{"formula": "hexagonal Al3La3RhSn2", "sg": "P-62m, no. 189", "xc": "LDA", "E_form [eV/atom]": -0.73}
{"formula": "tetragonal GeZr2", "sg": "I4/mcm, no. 140", "xc": "LDA", "near-Fermi-level density of states (DOS, window half-width ≈ 0.4 eV) [states/eV per atom]": 0.554}
{"formula": "orthorhombic CsH2I", "sg": "Pmmn, no. 59", "case": "+2.4% (001) biaxial strain, out-of-plane dimension fixed", "xc": "mBEEF", "E_strain [meV atom⁻¹]": 2.102, "half-trace of the in-plane stress tensor (compression negative) [GPa]": 0.482}
{"formula": "trigonal ordered Sn0.25Si0.75", "sg": "P3m1, no. 156", "xc": "r2SCAN", "cell volume per atom [A^3/atom]": 23.5}
{"formula": "orthorhombic CaHP", "sg": "Pnma, no. 62", "xc": "PBEsol", "harmonic mean of the directional hole effective masses [m₀]": 0.312, "arithmetic mean of the Voigt and Reuss shear moduli [GPa]": 29.45, "VRH Young's modulus [GPa]": 73.10, "VRH Poisson's ratio": 0.241, "polycrystalline longitudinal elastic wave velocity v_l [km/s]": 6.060}
{"formula": "monoclinic Cd3Hg2Se4Te2Zn", "sg": "Cm, no. 8", "xc": "SG4", "remark": "doubtful: it includes the strain energy of another functional's geometry", "energy of mixing ΔE_mix (reference states: Cd2HgSe2Te and Zn2HgSe2Te, both in space group P3m1) [meV atom⁻¹]": 6.691}
{"formula": "rhombohedral BrCl2K", "sg": "R-3m, no. 166", "xc": "HSE06", "electron effective mass [m₀]": 1.00}
{"formula": "monoclinic ordered NaTlSe2.5S0.5", "sg": "Cm, no. 8", "xc": "PET-MAD-S 1.6 (machine-learned potential)", "remark": "doubtful: it relaxed to a cell whose proportions differ from the given one's by over 8%", "cell volume per atom [A^3/atom]": 29.0}
{"formula": "trigonal ordered Rb0.5K0.5ZnAs", "sg": "P-3m1, no. 164", "xc": "HSE06", "cell volume per atom [A^3/atom]": 27.9}
{"formula": "rhombohedral ordered Mg0.25Cd0.75S0.5Se0.5", "sg": "R3m, no. 160", "xc": "PBEsol", "cell volume per atom [A^3/atom]": 25.9}
{"formula": "Cs3KAu2AsP", "sg": "Pm", "xc": "PBEsol", "remark": "doubtful", "static k value": 14.4}
{"formula": "cubic CuHfPtZn", "sg": "F-43m, no. 216", "xc": "LDA", "calculated band gap [eV]": 0.00}
{"formula": "monoclinic SSeSn3Te3Zn2", "sg": "Cm, no. 8", "case": "constrained to the Pb3Zn2SeSTe3 lattice", "xc": "PBEsol", "remark": "without LO-TO splitting", "highest phonon wavenumber at q = 0 (without LO–TO splitting) [cm^-1]": 316}
{"formula": "cubic AlRu2Si", "sg": "Fm-3m, no. 225", "xc": "rev-vdW-DF2", "remark": "without LO-TO splitting", "highest phonon wavenumber at q = 0 (without LO–TO splitting) [cm^-1]": 347}
{"formula": "orthorhombic Co2Ge2Sr", "sg": "Fmmm, no. 69", "xc": "optB86b-vdW", "near-Fermi-level density of states (DOS, window half-width ≈ 0.4 eV) [states/eV per atom]": 0.590}
{"formula": "rhombohedral Cu5Ru", "sg": "R32, no. 155", "xc": "PET-OMAD-S (machine-learned potential)", "elastic stiffness constant C44 [GPa]": 45.15, "VRH Poisson's ratio": 0.353, "polycrystalline longitudinal elastic wave velocity v_l [km/s]": 5.118, "transverse sound velocity v_t of the polycrystalline aggregate [km/s]": 2.437, "Debye characteristic temperature from elastic data [K]": 358.5}
{"formula": "orthorhombic Co3Ga2Ge", "sg": "Cmmm, no. 65", "case": "[100], [001] shear strain component = +1.2%", "xc": "MACE-MPA-0 (machine-learned potential)", "remark": "without LO-TO splitting", "highest phonon wavenumber at q = 0 (without LO–TO splitting) [cm^-1]": 244}
{"formula": "tetragonal AgIn5Te8", "sg": "P-42m, no. 111", "expt.": "thermal conductivity = 1.08 W/(m K) (polycrystal, 295 K, laser flash)", "xc": "PBEsol", "min. optical phonon freq. at Γ (imag. as negative) [cm^-1]": 28.44, "κ_l,avg (300 K) [W/(m·K)]": 1.568, "basal-plane (⊥ c) lattice thermal conductivity at T = 300 K [W/(m·K)]": 1.816, "lattice contribution to the c-axis thermal conductivity at 300 K [W/(m·K)]": 1.072, "isotropic average of the lattice thermal conductivity tensor at 300 K in the absence of isotopic disorder [W/(m·K)]": 1.579}
{"formula": "cubic V", "sg": "Im-3m, no. 229", "case": "uniaxial [111] strain of +1.5%", "expt.": "unstrained V (Im-3m): volume = 13.82 Å³/atom (diffraction)", "xc": "r²SCAN+rVV10", "cell volume per atom [A^3/atom]": 13.2}
{"formula": "Zr2MoAu", "sg": "Fm-3m", "case": "+1% biaxial strain in the (001) plane", "xc": "PET-OMat-S (machine-learned potential)", "min. optical phonon freq. at Γ (imag. as negative) [cm^-1]": 120.5}
{"formula": "rhombohedral ordered AlAs0.4P0.6", "sg": "R3m, no. 160", "case": "ε_biax = -1.5% in the (0001) plane", "xc": "r2SCAN", "lattice parameter along the a axis [Å]": 3.871, "c-axis lattice parameter [Å]": 48.50, "mass per unit volume [g/cm^3]": 2.989, "mean NN distance [Å]": 2.381, "minimum distance from Al to its nearest neighbors [Å]": 2.370, "longest Al bond length in the first coordination shell [Å]": 2.450}
{"formula": "trigonal Al2Ga2N3P", "sg": "P3m1, no. 156", "xc": "LAK", "cell volume per atom [A^3/atom]": 13.1}
{"formula": "orthorhombic Au3PSe4", "sg": "Pmn21, no. 31", "xc": "HSEsol", "calculated lowest direct band-gap energy E_dir [eV]": 1.246}
{"formula": "trigonal ordered HgS0.125Se0.875", "sg": "P3m1, no. 156", "xc": "TASK", "calculated band gap [eV]": 0.00}